Computed values

| Crystal | Symmetry | Case | measured | Method | Remark | Result |
|---|---|---|---|---|---|---|
| LiPd2Sn | - | thin film exposing the (110) face, about 9 Å thick | - | r2SCAN | - | work function 4.32 eV |
| InAlNSb | R3m | - | - | PW91 | - | density of states within about 0.2 eV of the Fermi level 0.245 states/eV per atom |
| Au | Im-3m | - | - | PBE+D3(BJ) | - | density of states within about 0.4 eV of the Fermi level 0.287 states/eV per atom |
| HfTi2TaSi8 | No. 6 | neutral silicon vacancy (site 4 of 8), 24-atom cell, from the pure elements | - | SevenNet-0 (machine-learned potential) | - | formation energy 1.09 eV |
| YSc2N3 | P-3m1 | Hf substituting for Y, 1 in 6 | - | PET-OMAD-S (machine-learned potential) | - | substitution energy -1.17 eV |
| silver perrhenate (AgReO4) | No. 88 | (001) facet, 8.5 Å film | - | PBEsol | - | ionization potential 7.09 eV |
| lithium chloride (LiCl) | No. 71 | under +1.5% of biaxial strain in the (110) plane | unstrained LiCl (NaCl structure, Fm-3m): band gap 9.5 eV (approximate value) | HSE06@PBE | - | calculated widest gap near the Fermi level 7.695 eV; calculated gap between filled and empty levels 7.695 eV |
| chalcopyrite lithium gallium telluride | - | - | a = 6.338, c = 11.701 Å (chalcopyrite, 300 K, powder XRD) | PBEsol | - | lattice constant a 6.332 Å; lattice constant c 11.75 Å; density 4.678 g/cm³; mean distance to the nearest neighbour 2.651 Å; mean distance from Li to its 4 nearest neighbours 2.734 Å |
| nickel monosilicide (NiSi) | No. 59 | - | - | r2SCAN | - | density of states within about 0.4 eV of the Fermi level 0.264 states/eV per atom |
| Y3In3AlGaN8 | No. 8 | - | - | PBE | - | electron effective mass 0.12 m_e |
| sinoite (disilicon dinitride oxide) | - | arsenic atom occupying an oxygen lattice site, 1 in 6 | - | LDA | - | net spin moment of the cell 1 μB; largest spin moment on one atom 0.675 μB |
| (100)-oriented W2MoGe2Si4 surface | No. 42 | 4.6 Å film | - | PBEsol | - | surface energy 2.16 J/m2 |
| (11-20)-oriented In2GaSbAs2 surface | No. 156 | 8.8 Å film | - | HSEsol | - | calculated band gap 1.35 eV |
| (010)-oriented W3MoSi8 surface | No. 65 | 7.8 Å film | - | r2SCAN | - | surface energy 2.57 J/m2 |
| Ge3Si | R3m | (11-20) surface, 11.8 Å film, hydrogen-capped | - | r2SCAN | - | electron affinity 3.36 eV |
| InAlSbAs | No. 156 | - | - | PBE | - | volume 29.8 Å³/atom |
| SnGeSiN4 | P21/m | - | - | SevenNet-l3i5 (machine-learned potential) | - | bulk modulus 161 GPa |
| chalcopyrite silver indium telluride | - | - | volume 33.02 Å³/atom (diffraction) | SevenNet-0 (machine-learned potential) | - | volume 35.2 Å³/atom |
| SnSeS | - | thin film exposing the (110) face, about 8 Å thick ({100} on the underlying cubic axes) | - | PBEsol+D3(BJ) | - | calculated smallest direct gap 0.687 eV |
| In2GaP3 | No. 156 | - | - | PBEsol | - | formation energy -0.24 eV/atom |
| W2MoCrN4 | No. 164 | neutral tungsten vacancy, 32-atom cell | - | LDA | doubtful: the cells may be in different spin or electronic states, so their differences needn't come from the stated change | net spin moment of the cell 0.147 μB |
| (010)-oriented Na2Zn2S3 surface | No. 14 | 3.5 Å film | bulk Na2Zn2S3 (C2/c): band gap 3.6 eV (powder, diffuse reflectance) | HSE06@PBE | - | calculated band gap 3.65 eV |
| (11-20)-oriented WC-type molybdenum phosphide surface | - | 4.8 Å film | - | PBEsol | - | work function 4.77 eV |
| GaAlP2 | P3m1 | C substituting for P (next to 3 Al and 1 Ga), 1 in 18 | - | PBEsol | - | lattice constant a 3.809 Å; lattice constant c 6.268 Å; mean distance from the doped site to its 4 nearest neighbours 1.996 Å; change in volume per atom -2.974 % |
| (100)-oriented GeHfO4 surface | No. 65 | 6.6 Å film | - | HSE06@PBE | - | calculated smallest direct gap 3.252 eV |
| Sn2GeSi21 | No. 8 | - | - | SCAN | - | calculated band gap 0.48 eV |
| Y5Ir3 | P4/ncc | La substituting for Y (10-fold site), 1 in 20 | - | PBE | - | density of states within about 0.4 eV of the Fermi level 0.684 states/eV per atom |
| tungsten disulfide (WS2) | No. 194 | 2D form, 2 layers | WS2 (trilayer, P63/mmc): optical gap 1.53 eV (few layers, 3 layers, photoluminescence) | HSE06@PBE | - | calculated band gap 1.88 eV |
| PtInGa | No. 216 | neutral platinum vacancy, 24-atom cell, from the pure elements | - | MACE-MPA-0 (machine-learned potential) | - | formation energy 1.83 eV |
| (100)-oriented PdNi surface | No. 12 | 4.3 Å film | - | PBEsol | - | mean distance to the nearest neighbour 2.484 Å; distance between the film's outermost nuclei 2.263 Å; shortest distance between two atoms 2.402 Å |
| (010)-oriented SnGeTe2 surface | No. 8 | 6.4 Å film | - | HSE06@PBE | - | calculated smallest direct gap 0.834 eV |
| W3MoS8 | No. 187 | neutral sulfur vacancy (site 1 of 4), 48-atom cell | Mo0.25W0.75S2 (alloy, P63/mmc): optical gap 1.9 eV (1 layer, reflectance contrast at room temperature) | PBE+D3(BJ) | - | calculated widest gap near the Fermi level 0.407 eV; calculated gap between filled and empty levels 0.407 eV |